Q: What does r2SCAN give for Sr2GeP4 [Fdd2, #43]?
A: The ΔHf is -0.5 eV per atom.

Q: What does r2SCAN give for Cr5RbTe4Se4 [C2/m, #12]?
A: The ΔHf is -0.8 eV per atom.

Task: estimate the r2SCAN result for BiRaO3 [Fm-3m, #225].
Answer: ΔHf -1.9 eV per atom

Q: What does r2SCAN+rVV10 give for LiAg2TaTe4 [I222]?
A: The ΔHf is -0.4 eV per atom.

Q: What does PBE give for TiK2S3 [Cmc21, #36]?
A: The ΔHf is -1.4 eV per atom.

Q: What does r2SCAN give for IrRu3Gd2 [P63/mmc, #194]?
A: The ΔHf is -0.4 eV per atom.

Q: What does PBE give for CrSrHO2 [P3121, #152]?
A: The ΔHf is -1.8 eV per atom.

Experiment gives Cr3Ga (Pm-3n) a formation enthalpy of -47.1 kJ/mol (give or take 0.019, by high-temperature direct synthesis calorimetry).
Task: estimate the PBE result for Cr3Ga [Pm-3n].
Answer: ΔHf 0.0 eV per atom

Q: What does HSEsol give for AuRbF4 [I4/mcm, #140]?
A: The ΔHf is -1.8 eV per atom.

Task: estimate the r2SCAN result for Al4Pt15Mn [Cmmm, #65].
Answer: ΔHf -0.6 eV per atom

Q: What does r2SCAN+rVV10 give for RuOCl2 [Immm]?
A: The ΔHf is -1.0 eV per atom.

Task: estimate the r2SCAN+U+rVV10 result for VLiCl3 [P63/mmc, #194].
Answer: ΔHf -1.6 eV per atom

Task: estimate the HSEsol result for ScHS [P63/mmc].
Answer: ΔHf -1.6 eV per atom

Task: estimate the r2SCAN result for Mg2PtCd2 [Pn-3m].
Answer: ΔHf -0.3 eV per atom

Task: estimate the r2SCAN+U result for MnKBO3 [P213, #198].
Answer: ΔHf -2.3 eV per atom

Q: What does r2SCAN give for GaTlCs2H4 [Amm2, #38]?
A: The ΔHf is -0.2 eV per atom.